Computed values

Formula	Symmetry	Case	Functional	Remark	Result	lab value
Ba3CdCo2O6	C2	temperature: 500, grain: 50	Boltzmann equation in r2SCAN+U	-	mean fractional linewidth ⟨Γ/ω⟩ at T = 500 K from the r2SCAN+U phonon Boltzmann equation 7.50 %; off-diagonal share of the phonon thermal conductivity at 500 K in an r2SCAN+U BTE calculation 34.00 %	-
rock salt BiSm	-	-	DFT-r2SCAN	-	atomic volume 33.1 Å³ per atom	volume 32.19 Å³/atom (diffraction)
MgO5Ti2	C2/c	-	DFT-r2SCAN	without LO-TO splitting	maximum zone-center phonon frequency (no LO-TO splitting) 787 cm-1	MgO5Ti2 (alloy, Cmcm): highest zone-centre phonon 782.5 cm⁻¹ (Raman)
B12BaN8O8Sr	C2	temperature: 300	Boltzmann equation in r2SCAN	-	r2SCAN average phonon linewidth-to-frequency ratio at 300 K 2.1 %; ratio of coherence conductivity κ_c to total lattice thermal conductivity κ_L at 300 K (BTE with the r2SCAN functional) 8.15 %	-
Al2GaO6Sc	Pna2_1	-	DFT-HSE06	-	theoretical minimum vertical gap between the valence and conduction bands 6.02 eV	-
orthorhombic BeN2Si	-	-	DFT-HSE06	-	heat of formation -1.31 eV/atom	-
GdO6Y3	Ia-3	-	DFT-r2SCAN	-	heat of formation -3.83 eV/atom	-
CaHf2N4Y	P2/m	-	DFT-r2SCAN	-	atomic volume 12.8 Å³ per atom	-